First-principles data

Au2Ga5 (C2/c), (001) surface, 4.9 Å film by HSE06 => theoretical VBM–CBM gap 0.00 eV
YPtNi (P-62m), (10-10) surface, 11.7 Å film by HSE06 => theoretical VBM–CBM gap 0.00 eV
orthorhombic In₂TeMoO₈ (#65) by r2SCAN+D3(BJ)-ATM (remark: doubtful: the cell's symmetry or starting geometry may have kept it from a lower structure) => theoretical VBM–CBM gap 0.17 eV
monoclinic Ag₅Sn (#12), (100)-oriented surface, 9.5 Å thick film by PBEsol => theoretical VBM–CBM gap 0.00 eV
Ba8Au2P (C2/m), (010) surface, 9.9 Å film by r2SCAN+D3(BJ)-ATM => theoretical VBM–CBM gap 0.00 eV
2H-tungsten disulphide (#194) by DD-r2SCANH+SOC => theoretical VBM–CBM gap 1.50 eV; vs lab value: band gap = 1.49 eV (scanning tunnelling spectroscopy)
tetragonal CaY₂Ru (#123) by HISS => theoretical VBM–CBM gap 0.00 eV
Nb5Ni, (010) film, about 13 Å thick ({110} on the underlying cubic axes), with Ta for the outermost Nb by HISS+SOC => theoretical VBM–CBM gap 0.00 eV
orthorhombic CdZn₂Te₃ (#36), (100)-oriented surface, 19.7 Å thick film by HSEsol => theoretical VBM–CBM gap 2.19 eV
tetragonal ordered YGa₀.₂Al₀.₈ (#123) by r²SCAN => theoretical VBM–CBM gap 0.00 eV
monoclinic ZrSn₃S₇Se (#6), sheet, 1 monolayer by HISS => theoretical VBM–CBM gap 1.52 eV
orthorhombic Lu₁₂AsPS₈ (#38) by HSE06 => theoretical VBM–CBM gap 0.00 eV
rhombohedral ordered In₀.₂₅Al₀.₇₅Sb (#160), (112̄0)-oriented surface, 11.1 Å thick film by HSE06 => theoretical VBM–CBM gap 1.10 eV
tetragonal TiRhPtAu (#119), (100)-oriented surface, 5.9 Å thick film by HSE06 => theoretical VBM–CBM gap 0.00 eV
tetragonal cadmium cyanamide (CdCN₂) (#122), (110)-oriented surface, 13.8 Å thick film by WC => theoretical VBM–CBM gap 2.46 eV
tetragonal Rh₄Pt (#87), (101)-oriented surface, 9.7 Å thick film by r2SCAN+SOC => theoretical VBM–CBM gap 0.00 eV